DFT results

TiPO4 (Cmcm), -1% (010) biaxial strain by PBE+U (remark: doubtful) → near-Fermi-level density of states (DOS, window half-width ≈ 0.4 eV) 0.109 states/eV per atom
Co3NiSi8 (Pm-3m), at 4 GPa by PBEsol → lattice constant a 5.300 Å, mass density 5.132 g/cm³, avg. NN distance rNN 2.291 Å, minimum distance from Ni to its nearest neighbors 2.311 Å, longest Ni bond length in the first coordination shell 2.311 Å, relative volume change -2.002 %
YIn3Si2 (P6/mmm) by PBEsol (remark: doubtful) → lattice constant a 5.765 Å
cubic perovskite BaZrO3, -1.2% uniaxial deformation along [111] by rigid-ion Morse (force field) (remark: without LO-TO splitting) → ω_max(Γ) 827 1/cm [experiment: unstrained BaZrO3 (cubic perovskite, Pm-3m): highest zone-centre phonon 516 cm⁻¹ (single crystal, infrared reflectivity with Kramers-Kronig analysis)]
Ag5As (R32), -1.6% (0001) biaxial strain by PBE+D3 → calculated Eg 0.00 eV
Hf2Ag (I4/mmm) by r2SCAN+rVV10 → calculated Eg 0.00 eV
alpha-BiNbO4 by r2SCAN → cell volume per atom 14.0 Å3/atom [experiment: volume 13.83 Å³/atom (diffraction)]
W3GeSi5 (Cm) by PBEsol → near-Fermi-level density of states (DOS, window half-width ≈ 0.2 eV) 0.105 states/eV per atom
MoWS4, sheet by PBE (remark: doubtful) → mh* (harmonic average over directions) 0.492 mₑ
Ti2Mo2SeTe7 (P3m1), -1.6% (0001) biaxial strain by rev-vdW-DF2 → cell volume per atom 25.3 Å3/atom
CaLaAg4Ge4 (C2/m), using the CaLaCu4Ge4 cell parameters by PBE → avg. NN distance rNN 2.566 Å, average nearest-neighbor distance at the 4-coordinate Ag site 2.533 Å
cubic spinel V2AlO4 by PBE → calculated Eg 0.00 eV
quadruple perovskite CaCu3Ti4O12 by PBEsol → cell volume per atom 10.0 Å3/atom [experiment: volume 10.09 Å³/atom (diffraction)]
Sn2PbSi2 (R3m) by PBEsol → mass density 5.643 g/cm³, avg. NN distance rNN 2.618 Å, lattice constant a 4.343 Å, unit-cell parameter c 54.12 Å, average nearest-neighbor distance at the 4-coordinate Pb site 2.758 Å
WO3 (P-421m) by PBEsol → cell volume per atom 13.8 Å3/atom [experiment: WO3 (P21/c): volume 13.24 Å³/atom (diffraction)]
MgZn2O3 (I-4m2), -1.2% (001) biaxial strain by SevenNet-l3i5 (machine-learned potential) → strain energy Es 1.126 meV per atom, average in-plane stress (tensile positive) -1.234 GPa